DFT results

r2SCAN run on cubic TaMnBa2O6 [Fm-3m] finished: DOS near E_F (about ±0.2 eV) = 0.166 states/eV per atom, spin polarisation in the vicinity of the Fermi level = 100 %, largest atomic spin magnetic moment = 3.791 μ_B
rVV10 run on orthorhombic FeCrH [Pmma], +1.5% (100) biaxial strain finished: DOS near E_F (about ±0.2 eV) = 0.800 states/eV per atom
r2SCAN run on monoclinic CdAu4Hf [C2/m] (remark: without LO-TO splitting) finished: top zone-centre optical mode = 154 cm⁻¹
r2SCAN run on monoclinic Sc3LaAs4Te4 [Pm] finished: mean atomic volume = 24 Å^3/atom
PBEsol+SOC run on orthorhombic InAu2Fe [Pmmm] finished: DOS near E_F (about ±0.4 eV) = 0.725 states/eV per atom, largest atomic spin magnetic moment = 2.594 μ_B, largest magnitude of the atomic orbital moment μ_L = 0.048 μ_B
PET-MAD-S 1.6 (machine-learned potential) run on rhombohedral Mg3Pb2S4Se [R3m] finished: E_form = -1.1 eV per atom
r2SCAN run on Y3AsO6 [R-3] (remark: doubtful) finished: orientationally averaged effective hole mass (harmonic average) = 2.447 m_e
EAM (force field) run on tetragonal Cu5Ti3 [P4/mmm] (remark: doubtful: it relaxed to a cell whose proportions differ from the given one's by over 8%) finished: stiffness matrix element C44 = 79.92 GPa, ν_VRH = 0.371
PBEsol run on rhombohedral WIn6O12 [R-3], uniaxially strained by +3.6% along [0001], zero transverse strain finished: strain energy = 11.70 meV per atom, σ (uniaxial, tension positive) = 8.399 GPa
r2SCAN run on tetragonal ordered AlAs0.75Sb0.25 [P-4m2] finished: E_form = -0.5 eV per atom
r2SCAN run on tetragonal PdMn2Sc3 [P4/mmm], same cell size and shape as Ti3Mn2Pd finished: magnetic moment = 0.4 μ_B/atom
r2SCAN run on CsBH2F2 [P-4m2], Pmm2 order with 0% unlike pairs finished: E − E(Imm2 ordering) = -74.58 meV per atom
PBEsol run on tetragonal Mn2VSi [P4/mmm], -1.5% (001) biaxial strain finished: mean atomic volume = 11 Å^3/atom
r2SCAN+D3(BJ) run on trigonal PtTiTe4 [P-3m1] finished: DOS near E_F (about ±0.4 eV) = 0.496 states/eV per atom
mBEEF run on triclinic C16H11BrO [P1] (remark: doubtful: it includes the strain energy of another functional's geometry) finished: E_form = -0.1 eV per atom
WC run on tetragonal Nb2BaLi2O7 [I4/mmm] finished: electron effective mass = 0.40 m_e
PET-OMat-S (machine-learned potential) run on monoclinic PbSnPd6Zn4 [C2/m] finished: mean atomic volume = 16 Å^3/atom
MS0 run on tetragonal CuFeS2 (copper iron sulfide) [P-4m2], same cell size and shape as CuAlS2 finished: DOS near E_F (about ±0.2 eV) = 0.591 states/eV per atom, Fermi-surface average of v_F = 2.838 10⁵ m/s, spin polarisation in the vicinity of the Fermi level = -19.77 %, largest atomic spin magnetic moment = 3.593 μ_B [measured: unstrained CuFeS2 (chalcopyrite, tetragonal, I-42d): ordered moment = 3.85 μB (for Fe, powder neutron diffraction)]
PBEsol run on rhombohedral ScNa3Cl6 [R-3] finished: theoretical density = 2.213 g/cc, mean nearest-neighbour distance = 2.562 Å, unit-cell parameter a = 6.960 Å, length of lattice vector c = 17.52 Å, Sc-site bond length averaged over the 6 nearest neighbours = 2.477 Å
BLYP run on L12 AgPt3 finished: Fermi-surface average of v_F = 3.837 10⁵ m/s
HSE06+D3 run on In3Al3Se2Te4 [Cm], +0.5% biaxial strain in the (001) plane finished: distance from aluminum to the furthest atom in its first coordination sphere = 2.726 Å, out-of-plane strain normal to (001) = -0.173 %
PBEsol run on monoclinic GaCoLuO4 [Cm] finished: electron effective mass = 0.41 m_e
PBEsol run on SnPbGe4Si10 [Amm2], +1.5% biaxial strain in the (010) plane, other dimensions held (remark: doubtful: the gap is so narrow that the bands may be inverted) finished: electron effective mass = 0.14 m_e
r2SCAN+D3(BJ) run on triclinic C2H6N10S2 [P-1], at a pressure of 3 GPa finished: distance from nitrogen to the furthest atom in its first coordination sphere = 1.356 Å, relative change in volume ΔV/V_0 = -10.22 %